DFT results

Formula; Space group; Case; measured; Theory; Remark; Result
Ge1 S2; -; neutral Ge vacancy in a sheet, periodic cell with 36 atoms; -; PBE+D3(BJ); -; "M_tot per cell 4 μ_B; largest local spin magnetic moment μ_spin 0.628 μ_B"
GaAlPSb; R3m; (11-20) surface, 6.2 Å film; -; PBE; -; theoretical bandgap 0.2 eV
B1 N1; P-6m2; 2D sheet, 2 ML; B1 N1 (cubic, F-43m): electron affinity -0.3 eV; HSEsol; doubtful; EA 0.9 eV
ordered InSe₀.₅S₀.₅; R3m; neutral Se self-interstitial, 28-site supercell, all Δμ = 0 relative to the elemental phases; -; PET-OMat-S+D3(BJ) (machine-learned potential); -; formation energy E_f 1.4 eV
stannite-type CuZn₂GaSe₄; -; Mg at the Cu position, 1 of 4 replaced; -; PBEsol; -; "theoretical maximum gap around the Fermi energy 0.507 eV; theoretical energy separation between the highest filled and lowest empty states 0.000 eV"
Al2GaB3N3P3; P31m; neutral P vacancy, 36-atom cell; -; PBE+D3(BJ); -; "average nearest-neighbor outward relaxation at the defect site -0.106 Å; largest displacement of a host atom 0.108 Å"
As2 Co1 Ni1(001) surface; Pnnm; t_film = 9.1 Å; -; PBE; -; work function φ 5.0 eV
Pd1 Pt1 Si1; P-62m; -; -; PBEsol; -; volume 14 Å3/atom
As1 Ca1 Fe2 P1(100) surface; I4mm; t_film = 3.8 Å; -; LDA; doubtful; density of states N(E) averaged over approximately EF ± 0.2 eV 1.311 states/eV per atom
C1 Hf2 O1; R-3m; neutral O vacancy, periodic cell with 28 atoms; -; PBEsol; -; density of states N(E) averaged over approximately EF ± 0.4 eV 0.292 states/eV per atom
Cl1 Cs1 F1 H1(010) surface; Ima2; t_film = 10.3 Å; -; HSE06; -; theoretical minimum vertical band gap 6.324 eV
paraelectric SbSI; Pnma; -; band gap 1.89 eV (paraelectric orthorhombic Pnma, single crystal, 300 K, optical absorption spectroscopy); PBE0@PBE; -; "theoretical maximum gap around the Fermi energy 2.952 eV; theoretical energy separation between the highest filled and lowest empty states 2.952 eV"
Cl6 Fe1 Ru1; P-31m; -; -; rev-vdW-DF2; -; "density of states N(E) averaged over approximately EF ± 0.4 eV 0.807 states/eV per atom; degree of spin polarisation around EF 0.11 %; largest local spin magnetic moment μ_spin 3.541 μ_B"
TaMoS4; P-6m2; V substituting for Mo, under +1% of biaxial strain in the (0001) plane, 1 in 4; -; PBE+D3(BJ); -; density of states N(E) averaged over approximately EF ± 0.4 eV 0.447 states/eV per atom
Fe3PtNi2; Cmmm; (100) surface, 5.5 Å film; -; LDA; -; "density of states N(E) averaged over approximately EF ± 0.2 eV 1.071 states/eV per atom; degree of spin polarisation around EF -62.59 %; largest local spin magnetic moment μ_spin 3.159 μ_B"
rock-salt ZnO; Fm-3m; -; ZnO (phase not stated): band gap 3.4 eV (intrinsic, undoped); GW (G₀W₀@PBE); -; theoretical bandgap 2.4 eV